| Crystal | Symmetry | System | Theory | Cell volume per atom [A^3/atom] | measured |
|---|---|---|---|---|---|
| CsBiSeTe | R3m, no. 160 | - | HSE06 hybrid DFT | 37.5 | - |
| ordered AlP₀.₇₅As₀.₂₅ | R3̄m, no. 166 | - | r2SCAN meta-GGA | 16.6 | - |
| silver aluminum oxide (AgAlO₂) | P6₃/mmc, no. 194 | uniaxial [11̄00] strain of +0.75% | r2SCAN meta-GGA | 11.0 | unstrained AgAlO2 (P63/mmc): volume = 11.09 Å³/atom (diffraction) |
| δ-WN | - | - | optB86b-vdW | 10.2 | volume = 10.23 Å³/atom (diffraction) |
| ZrCu2Si2 | Fmmm | - | r2SCAN meta-GGA | 14.2 | - |
| CuGaC₄PN₃ | R3m, no. 160 | - | r2SCAN+D3(BJ)-ATM | 21.4 | - |
| Sn4SiGe3 | Cm | - | DFT (PBEsol) | 28.1 | - |
| lead oxide (Pb₃O₄) | P2₁/c, no. 14 | - | rVV10 | 19.0 | Pb3O4 (Pbam): volume = 18.21 Å³/atom (240 K, diffraction) |
| LiInGeF₆ | P312, no. 149 | - | PET-MAD-S 1.6 (machine-learned potential) | 15.2 | - |
| 1T-TaSe₂ | P3̄m1, no. 164 | - | rev-vdW-DF2 | 21.8 | TaSe2 (P63/mmc): volume = 21.75 Å³/atom (diffraction) |
| TeO3 | R-3c | at 6 GPa | r2SCAN meta-GGA | 10.9 | TeO3 (R-3c) at ambient pressure: volume = 11.27 Å³/atom (diffraction) |
| Li₂InAlSeS₃ | P1, no. 1 | - | PET-OMat-S (machine-learned potential) | 22.5 | - |